Simulation summary

## NaS3TmZn (R3m, #160), temperature: 300
r²SCAN+rVV10 results
r2SCAN Boltzmann-transport lattice thermal conductivity κ_l along the best-conducting direction at 300 K: 5.97 W m-1 K-1
r2SCAN-BTE orientationally averaged lattice thermal conductivity at 300 K in the isotopically pure limit: 4.72 W m-1 K-1
relative weight of four-phonon processes in the scattering of heat-conducting phonons at 300 K (r2SCAN Boltzmann transport): 7.3 %
κ-weighted median phonon MFP (r2SCAN, BTE, 300 K): 28.9 nm
lattice thermal conductivity along the a axis at 300 K from the Boltzmann transport equation with r2SCAN: 5.97 W m-1 K-1
BTE-calculated b-direction phonon thermal conductivity κ_ph at 300 K in r2SCAN: 5.97 W m-1 K-1

## MgSb2Te4 (R-3m)
r²SCAN+rVV10 results
r2SCAN Boltzmann-transport lattice thermal conductivity κ_l along the best-conducting direction at 300 K: 2.02 W m-1 K-1

## AlHgRbSe3 (P21/c, #14), temperature: 300
r2SCAN results
r2SCAN Boltzmann-transport lattice thermal conductivity κ_l along the best-conducting direction at 300 K: 0.55 W m-1 K-1
r2SCAN-BTE orientationally averaged lattice thermal conductivity at 300 K in the isotopically pure limit: 0.34 W m-1 K-1
relative weight of four-phonon processes in the scattering of heat-conducting phonons at 300 K (r2SCAN Boltzmann transport): 20.0 %
κ-weighted median phonon MFP (r2SCAN, BTE, 300 K): 6.9 nm
lattice thermal conductivity along the a axis at 300 K from the Boltzmann transport equation with r2SCAN: 0.28 W m-1 K-1
BTE-calculated b-direction phonon thermal conductivity κ_ph at 300 K in r2SCAN: 0.20 W m-1 K-1

## Cu2ZnSiTe4 (I-4), temperature: 300
r2SCAN results
r2SCAN Boltzmann-transport lattice thermal conductivity κ_l along the best-conducting direction at 300 K: 7.84 W m-1 K-1
r2SCAN-BTE orientationally averaged lattice thermal conductivity at 300 K in the isotopically pure limit: 8.02 W m-1 K-1
relative weight of four-phonon processes in the scattering of heat-conducting phonons at 300 K (r2SCAN Boltzmann transport): 13.1 %
κ-weighted median phonon MFP (r2SCAN, BTE, 300 K): 133.1 nm
lattice thermal conductivity along the a axis at 300 K from the Boltzmann transport equation with r2SCAN: 7.84 W m-1 K-1
BTE-calculated b-direction phonon thermal conductivity κ_ph at 300 K in r2SCAN: 7.84 W m-1 K-1

## AlSSi8 (P-3m1, #164), temperature: 300
r²SCAN+rVV10 results
r2SCAN Boltzmann-transport lattice thermal conductivity κ_l along the best-conducting direction at 300 K: 55.46 W m-1 K-1
r2SCAN-BTE orientationally averaged lattice thermal conductivity at 300 K in the isotopically pure limit: 40.36 W m-1 K-1
relative weight of four-phonon processes in the scattering of heat-conducting phonons at 300 K (r2SCAN Boltzmann transport): 6.2 %
κ-weighted median phonon MFP (r2SCAN, BTE, 300 K): 94.5 nm
lattice thermal conductivity along the a axis at 300 K from the Boltzmann transport equation with r2SCAN: 55.46 W m-1 K-1
BTE-calculated b-direction phonon thermal conductivity κ_ph at 300 K in r2SCAN: 55.46 W m-1 K-1

## TlCu2SbS4 (P3121), temperature: 300
r2SCAN results
r2SCAN Boltzmann-transport lattice thermal conductivity κ_l along the best-conducting direction at 300 K: 0.76 W m-1 K-1
r2SCAN-BTE orientationally averaged lattice thermal conductivity at 300 K in the isotopically pure limit: 0.74 W m-1 K-1
relative weight of four-phonon processes in the scattering of heat-conducting phonons at 300 K (r2SCAN Boltzmann transport): 9.8 %
κ-weighted median phonon MFP (r2SCAN, BTE, 300 K): 39.0 nm
lattice thermal conductivity along the a axis at 300 K from the Boltzmann transport equation with r2SCAN: 0.76 W m-1 K-1
BTE-calculated b-direction phonon thermal conductivity κ_ph at 300 K in r2SCAN: 0.76 W m-1 K-1

## Pd2PtS3 (P42/mmc), temperature: 300
r2SCAN results
r2SCAN Boltzmann-transport lattice thermal conductivity κ_l along the best-conducting direction at 300 K: 41.56 W m-1 K-1
r2SCAN-BTE orientationally averaged lattice thermal conductivity at 300 K in the isotopically pure limit: 36.65 W m-1 K-1
relative weight of four-phonon processes in the scattering of heat-conducting phonons at 300 K (r2SCAN Boltzmann transport): 8.4 %
κ-weighted median phonon MFP (r2SCAN, BTE, 300 K): 123.5 nm
lattice thermal conductivity along the a axis at 300 K from the Boltzmann transport equation with r2SCAN: 41.56 W m-1 K-1
BTE-calculated b-direction phonon thermal conductivity κ_ph at 300 K in r2SCAN: 41.56 W m-1 K-1

## 2H-WS2 (P63/mmc), temperature: 300
r²SCAN+rVV10 results
r2SCAN Boltzmann-transport lattice thermal conductivity κ_l along the best-conducting direction at 300 K: 194.21 W m-1 K-1
r2SCAN-BTE orientationally averaged lattice thermal conductivity at 300 K in the isotopically pure limit: 172.97 W m-1 K-1
relative weight of four-phonon processes in the scattering of heat-conducting phonons at 300 K (r2SCAN Boltzmann transport): 5.5 %
κ-weighted median phonon MFP (r2SCAN, BTE, 300 K): 350.8 nm
lattice thermal conductivity along the a axis at 300 K from the Boltzmann transport equation with r2SCAN: 194.21 W m-1 K-1
BTE-calculated b-direction phonon thermal conductivity κ_ph at 300 K in r2SCAN: 194.21 W m-1 K-1
experiment: thermal conductivity = 124 W/(m K) (in the basal plane, 295 K)

## AgAl4Cs3O8 (Cmcm, #63)
r2SCAN results
r2SCAN Boltzmann-transport lattice thermal conductivity κ_l along the best-conducting direction at 300 K: 4.24 W m-1 K-1

## AsB2P (I-42d, #122), temperature: 300
r2SCAN results
r2SCAN Boltzmann-transport lattice thermal conductivity κ_l along the best-conducting direction at 300 K: 258.02 W m-1 K-1
r2SCAN-BTE orientationally averaged lattice thermal conductivity at 300 K in the isotopically pure limit: 268.93 W m-1 K-1
relative weight of four-phonon processes in the scattering of heat-conducting phonons at 300 K (r2SCAN Boltzmann transport): 3.2 %
κ-weighted median phonon MFP (r2SCAN, BTE, 300 K): 731.9 nm
lattice thermal conductivity along the a axis at 300 K from the Boltzmann transport equation with r2SCAN: 257.85 W m-1 K-1
BTE-calculated b-direction phonon thermal conductivity κ_ph at 300 K in r2SCAN: 257.85 W m-1 K-1

## ordered Ga0.25Al0.75Sb (P-43m, #215)
r²SCAN+rVV10 results
r2SCAN Boltzmann-transport lattice thermal conductivity κ_l along the best-conducting direction at 300 K: 41.42 W m-1 K-1

## MgZnCl4 (P21/c)
r2SCAN results
r2SCAN Boltzmann-transport lattice thermal conductivity κ_l along the best-conducting direction at 300 K: 1.20 W m-1 K-1

## Be4O7SrZr (P63mc, #186), temperature: 300
r2SCAN results
r2SCAN Boltzmann-transport lattice thermal conductivity κ_l along the best-conducting direction at 300 K: 7.27 W m-1 K-1
r2SCAN-BTE orientationally averaged lattice thermal conductivity at 300 K in the isotopically pure limit: 7.17 W m-1 K-1
relative weight of four-phonon processes in the scattering of heat-conducting phonons at 300 K (r2SCAN Boltzmann transport): 9.8 %
κ-weighted median phonon MFP (r2SCAN, BTE, 300 K): 54.5 nm
lattice thermal conductivity along the a axis at 300 K from the Boltzmann transport equation with r2SCAN: 6.96 W m-1 K-1
BTE-calculated b-direction phonon thermal conductivity κ_ph at 300 K in r2SCAN: 6.96 W m-1 K-1

## CdCs2GeTe4 (I-42m, #121)
r²SCAN+rVV10 results
r2SCAN Boltzmann-transport lattice thermal conductivity κ_l along the best-conducting direction at 300 K: 1.34 W m-1 K-1

## MoO12Sm6 (R-3, #148), temperature: 300
r2SCAN results
r2SCAN Boltzmann-transport lattice thermal conductivity κ_l along the best-conducting direction at 300 K: 4.16 W m-1 K-1
r2SCAN-BTE orientationally averaged lattice thermal conductivity at 300 K in the isotopically pure limit: 3.51 W m-1 K-1
relative weight of four-phonon processes in the scattering of heat-conducting phonons at 300 K (r2SCAN Boltzmann transport): 7.9 %
κ-weighted median phonon MFP (r2SCAN, BTE, 300 K): 53.5 nm
lattice thermal conductivity along the a axis at 300 K from the Boltzmann transport equation with r2SCAN: 3.16 W m-1 K-1
BTE-calculated b-direction phonon thermal conductivity κ_ph at 300 K in r2SCAN: 3.16 W m-1 K-1

## CdMg2O3 (P-3m1, #164)
r2SCAN results
r2SCAN Boltzmann-transport lattice thermal conductivity κ_l along the best-conducting direction at 300 K: 11.65 W m-1 K-1

## MoP2S2 (P3m1, #156), temperature: 300
r²SCAN+rVV10 results
r2SCAN Boltzmann-transport lattice thermal conductivity κ_l along the best-conducting direction at 300 K: 86.26 W m-1 K-1
r2SCAN-BTE orientationally averaged lattice thermal conductivity at 300 K in the isotopically pure limit: 62.35 W m-1 K-1
relative weight of four-phonon processes in the scattering of heat-conducting phonons at 300 K (r2SCAN Boltzmann transport): 9.6 %
κ-weighted median phonon MFP (r2SCAN, BTE, 300 K): 105.4 nm
lattice thermal conductivity along the a axis at 300 K from the Boltzmann transport equation with r2SCAN: 86.26 W m-1 K-1
BTE-calculated b-direction phonon thermal conductivity κ_ph at 300 K in r2SCAN: 86.26 W m-1 K-1

## CdSeS (P213), temperature: 300
r²SCAN+rVV10 results
r2SCAN Boltzmann-transport lattice thermal conductivity κ_l along the best-conducting direction at 300 K: 2.12 W m-1 K-1
r2SCAN-BTE orientationally averaged lattice thermal conductivity at 300 K in the isotopically pure limit: 2.14 W m-1 K-1
relative weight of four-phonon processes in the scattering of heat-conducting phonons at 300 K (r2SCAN Boltzmann transport): 11.1 %
κ-weighted median phonon MFP (r2SCAN, BTE, 300 K): 27.1 nm
lattice thermal conductivity along the a axis at 300 K from the Boltzmann transport equation with r2SCAN: 2.12 W m-1 K-1
BTE-calculated b-direction phonon thermal conductivity κ_ph at 300 K in r2SCAN: 2.12 W m-1 K-1

## SSe11 (C2, #5)
r²SCAN+rVV10 results
r2SCAN Boltzmann-transport lattice thermal conductivity κ_l along the best-conducting direction at 300 K: 2.89 W m-1 K-1

## BaDy2O12Pb3Ta2 (P21, #4), temperature: 300
r2SCAN results
r2SCAN Boltzmann-transport lattice thermal conductivity κ_l along the best-conducting direction at 300 K: 1.19 W m-1 K-1
r2SCAN-BTE orientationally averaged lattice thermal conductivity at 300 K in the isotopically pure limit: 1.08 W m-1 K-1
relative weight of four-phonon processes in the scattering of heat-conducting phonons at 300 K (r2SCAN Boltzmann transport): 16.2 %
κ-weighted median phonon MFP (r2SCAN, BTE, 300 K): 13.9 nm
lattice thermal conductivity along the a axis at 300 K from the Boltzmann transport equation with r2SCAN: 1.12 W m-1 K-1
BTE-calculated b-direction phonon thermal conductivity κ_ph at 300 K in r2SCAN: 0.98 W m-1 K-1

## Li3HTe (Pm-3m), temperature: 300
r2SCAN results
r2SCAN Boltzmann-transport lattice thermal conductivity κ_l along the best-conducting direction at 300 K: 2.16 W m-1 K-1
r2SCAN-BTE orientationally averaged lattice thermal conductivity at 300 K in the isotopically pure limit: 2.19 W m-1 K-1
relative weight of four-phonon processes in the scattering of heat-conducting phonons at 300 K (r2SCAN Boltzmann transport): 13.0 %
κ-weighted median phonon MFP (r2SCAN, BTE, 300 K): 9.3 nm
lattice thermal conductivity along the a axis at 300 K from the Boltzmann transport equation with r2SCAN: 2.16 W m-1 K-1
BTE-calculated b-direction phonon thermal conductivity κ_ph at 300 K in r2SCAN: 2.16 W m-1 K-1

## CuPt-type In0.5Ga0.5As, temperature: 300
r²SCAN+rVV10 results
r2SCAN Boltzmann-transport lattice thermal conductivity κ_l along the best-conducting direction at 300 K: 20.44 W m-1 K-1
r2SCAN-BTE orientationally averaged lattice thermal conductivity at 300 K in the isotopically pure limit: 19.62 W m-1 K-1
relative weight of four-phonon processes in the scattering of heat-conducting phonons at 300 K (r2SCAN Boltzmann transport): 13.4 %
κ-weighted median phonon MFP (r2SCAN, BTE, 300 K): 161.1 nm
lattice thermal conductivity along the a axis at 300 K from the Boltzmann transport equation with r2SCAN: 20.44 W m-1 K-1
BTE-calculated b-direction phonon thermal conductivity κ_ph at 300 K in r2SCAN: 20.44 W m-1 K-1
experiment: In0.5Ga0.5As (alloy, F-43m): thermal conductivity = 0.05 W/(cm K) (polycrystal, lattice part, minimum of the alloy series)

## BeCdSn2P4 (I-4)
r2SCAN results
r2SCAN Boltzmann-transport lattice thermal conductivity κ_l along the best-conducting direction at 300 K: 18.53 W m-1 K-1

## AlO4Ta (I41md, #109), temperature: 300
r2SCAN results
r2SCAN Boltzmann-transport lattice thermal conductivity κ_l along the best-conducting direction at 300 K: 11.04 W m-1 K-1
r2SCAN-BTE orientationally averaged lattice thermal conductivity at 300 K in the isotopically pure limit: 10.92 W m-1 K-1
relative weight of four-phonon processes in the scattering of heat-conducting phonons at 300 K (r2SCAN Boltzmann transport): 4.1 %
κ-weighted median phonon MFP (r2SCAN, BTE, 300 K): 40.2 nm
lattice thermal conductivity along the a axis at 300 K from the Boltzmann transport equation with r2SCAN: 11.04 W m-1 K-1
BTE-calculated b-direction phonon thermal conductivity κ_ph at 300 K in r2SCAN: 11.04 W m-1 K-1
experiment: AlO4Ta (C2/m): thermal conductivity = 3.9 W/(m K) (polycrystal, 94.5% dense, 298 K, laser flash with DSC heat capacity)

## Mo10PbRe2S10Se6Th (P-1, #2)
r2SCAN results
r2SCAN Boltzmann-transport lattice thermal conductivity κ_l along the best-conducting direction at 300 K: 1.24 W m-1 K-1

## AsK3LiNa2P17 (P1, #1)
r2SCAN results
r2SCAN Boltzmann-transport lattice thermal conductivity κ_l along the best-conducting direction at 300 K: 0.31 W m-1 K-1

## BaCdHgSb2 (Pnma, #62), temperature: 300
r²SCAN+rVV10 results
r2SCAN Boltzmann-transport lattice thermal conductivity κ_l along the best-conducting direction at 300 K: 0.71 W m-1 K-1
r2SCAN-BTE orientationally averaged lattice thermal conductivity at 300 K in the isotopically pure limit: 0.52 W m-1 K-1
relative weight of four-phonon processes in the scattering of heat-conducting phonons at 300 K (r2SCAN Boltzmann transport): 16.1 %
κ-weighted median phonon MFP (r2SCAN, BTE, 300 K): 15.8 nm
lattice thermal conductivity along the a axis at 300 K from the Boltzmann transport equation with r2SCAN: 0.33 W m-1 K-1
BTE-calculated b-direction phonon thermal conductivity κ_ph at 300 K in r2SCAN: 0.71 W m-1 K-1

## B2O3 (Aea2), temperature: 300
r2SCAN results
r2SCAN Boltzmann-transport lattice thermal conductivity κ_l along the best-conducting direction at 300 K: 63.67 W m-1 K-1
r2SCAN-BTE orientationally averaged lattice thermal conductivity at 300 K in the isotopically pure limit: 61.46 W m-1 K-1
relative weight of four-phonon processes in the scattering of heat-conducting phonons at 300 K (r2SCAN Boltzmann transport): 11.0 %
κ-weighted median phonon MFP (r2SCAN, BTE, 300 K): 150.1 nm
lattice thermal conductivity along the a axis at 300 K from the Boltzmann transport equation with r2SCAN: 55.00 W m-1 K-1
BTE-calculated b-direction phonon thermal conductivity κ_ph at 300 K in r2SCAN: 62.83 W m-1 K-1
experiment: B2O3 (amorphous): thermal conductivity = 0.52 W/(m K) (298 K, hot-wire)

## Be11Cd3Te14 (P-4m2, #115), temperature: 300
r²SCAN+rVV10 results
r2SCAN Boltzmann-transport lattice thermal conductivity κ_l along the best-conducting direction at 300 K: 13.13 W m-1 K-1
r2SCAN-BTE orientationally averaged lattice thermal conductivity at 300 K in the isotopically pure limit: 11.96 W m-1 K-1
relative weight of four-phonon processes in the scattering of heat-conducting phonons at 300 K (r2SCAN Boltzmann transport): 11.0 %
κ-weighted median phonon MFP (r2SCAN, BTE, 300 K): 55.6 nm
lattice thermal conductivity along the a axis at 300 K from the Boltzmann transport equation with r2SCAN: 13.13 W m-1 K-1
BTE-calculated b-direction phonon thermal conductivity κ_ph at 300 K in r2SCAN: 13.13 W m-1 K-1

## CdTe2 (Pbca), temperature: 300
r²SCAN+rVV10 results
r2SCAN Boltzmann-transport lattice thermal conductivity κ_l along the best-conducting direction at 300 K: 0.53 W m-1 K-1
r2SCAN-BTE orientationally averaged lattice thermal conductivity at 300 K in the isotopically pure limit: 0.51 W m-1 K-1
relative weight of four-phonon processes in the scattering of heat-conducting phonons at 300 K (r2SCAN Boltzmann transport): 15.8 %
κ-weighted median phonon MFP (r2SCAN, BTE, 300 K): 14.0 nm
lattice thermal conductivity along the a axis at 300 K from the Boltzmann transport equation with r2SCAN: 0.53 W m-1 K-1
BTE-calculated b-direction phonon thermal conductivity κ_ph at 300 K in r2SCAN: 0.51 W m-1 K-1

## Au3O6Sc (P-1, #2), temperature: 300
r2SCAN results
r2SCAN Boltzmann-transport lattice thermal conductivity κ_l along the best-conducting direction at 300 K: 15.44 W m-1 K-1
r2SCAN-BTE orientationally averaged lattice thermal conductivity at 300 K in the isotopically pure limit: 10.34 W m-1 K-1
relative weight of four-phonon processes in the scattering of heat-conducting phonons at 300 K (r2SCAN Boltzmann transport): 10.5 %
κ-weighted median phonon MFP (r2SCAN, BTE, 300 K): 37.8 nm
lattice thermal conductivity along the a axis at 300 K from the Boltzmann transport equation with r2SCAN: 8.28 W m-1 K-1
BTE-calculated b-direction phonon thermal conductivity κ_ph at 300 K in r2SCAN: 11.90 W m-1 K-1

## AsFeTa (F-43m, #216), temperature: 300
r2SCAN results
r2SCAN Boltzmann-transport lattice thermal conductivity κ_l along the best-conducting direction at 300 K: 28.19 W m-1 K-1
r2SCAN-BTE orientationally averaged lattice thermal conductivity at 300 K in the isotopically pure limit: 28.24 W m-1 K-1
relative weight of four-phonon processes in the scattering of heat-conducting phonons at 300 K (r2SCAN Boltzmann transport): 2.0 %
κ-weighted median phonon MFP (r2SCAN, BTE, 300 K): 89.5 nm
lattice thermal conductivity along the a axis at 300 K from the Boltzmann transport equation with r2SCAN: 28.19 W m-1 K-1
BTE-calculated b-direction phonon thermal conductivity κ_ph at 300 K in r2SCAN: 28.19 W m-1 K-1